{"formula": "CdLiKO2", "sg": "#12", "xc": "evGW0", "computed band gap [eV]": 3.71}
{"formula": "Mn6SmGe6 (10-10) surface", "sg": "#191", "xc": "RPBE", "surface energy [J/m²]": 1.25}
{"formula": "CuSbTe", "sg": "C2/m", "xc": "HSE06", "computed band gap [eV]": 0.11}
{"formula": "V6SiC4", "sg": "#63", "xc": "r2SCAN", "bulk modulus [GPa]": 253}
{"formula": "NpRh3Zn2", "sg": "P-3m1", "xc": "r2SCAN", "formation energy [eV per atom]": -0.58}
{"formula": "FeSrSbO5", "sg": "#15", "xc": "r2SCAN", "formation energy [eV per atom]": -2.12}
{"formula": "Zr3AlN", "sg": "Cmcm", "case": "(130) surface", "xc": "r2SCAN", "remark": "on (130), O next to Zr, H to Al and Zr", "energy of H2O's fragments side by side in r2SCAN [eV]": -2.39}
{"formula": "Mo2TeSe3", "sg": "#64", "xc": "r2SCAN+D4", "density [g/cm³]": 6.96, "energy above competing phases [meV/atom]": 6}
{"formula": "trizinc diantimonide (001) surface", "sg": "#12", "xc": "r2SCAN+rVV10", "surface energy [J/m²]": 0.42}
{"formula": "LaY2Ga4", "sg": "Immm", "xc": "r2SCAN", "formation energy [eV per atom]": -0.78}
{"formula": "wolframite-type scandium niobate", "case": "gap: G0W0, wavelength: 589, thickness: 500", "xc": "r2SCAN", "computed Kane energy of the transition across the least direct gap [eV]": 0.00}
{"formula": "Si2BP (112) surface", "sg": "#122", "xc": "DD-RSH-CAM, as a correction to r2SCAN+rVV10", "remark": "about 0.5 eV less on a face of like energy", "electron affinity by DD-RSH-CAM [eV]": 4.58, "ionisation energy by DD-RSH-CAM at the most stable face [eV]": 5.49}
{"formula": "In7Pd2Ho", "sg": "#139", "xc": "r2SCAN", "formation energy [eV per atom]": -0.51}
{"formula": "corundum-type indium oxide", "sg": "#167", "xc": "an optimally tuned hybrid (PBE-based, with a spin-orbit correction)", "computed excess of the least direct gap over the band gap, by the optimally tuned hybrid [eV]": 0.00}
{"formula": "NiNdSb", "sg": "#216", "xc": "r2SCAN", "formation energy [eV per atom]": -0.94}
{"formula": "lutetium oxysulfide", "sg": "#164", "observed": "optical gap = 4.48 eV (at an unstated temperature, by diffuse reflectance, on a powder)", "xc": "G0W0 from r2SCAN", "computed band gap by G0W0 [eV]": 4.77}
{"formula": "Bi2La4O", "sg": "#63", "case": "spin polarisation off", "xc": "r2SCAN+rVV10", "formation energy [eV per atom]": -1.63}
{"formula": "Nb7BaO9", "sg": "#123", "xc": "PBEsol", "bulk modulus [GPa]": 218}
{"formula": "MnGdTeO6", "sg": "#15", "xc": "r2SCAN", "net magnetic moment [μB per atom]": 0.00}
{"formula": "Sc2GeO2", "sg": "#139", "xc": "r2SCAN", "shear modulus [GPa]": 26, "Young's modulus [GPa]": 71}
{"formula": "NaZn2GaSe4", "sg": "I-4", "xc": "HSE06", "computed band gap [eV]": 2.15}
{"formula": "Sc2Si3", "sg": "#2", "xc": "r2SCAN", "volume [Å³ per atom]": 17.1}
{"formula": "Ga2Si2O7", "sg": "#15", "xc": "HSE06", "formation energy [eV per atom]": -2.45}
{"formula": "Ge8Se7S", "sg": "P-1", "case": "(001) surface", "xc": "r2SCAN+rVV10", "ionization potential [eV]": 5.04}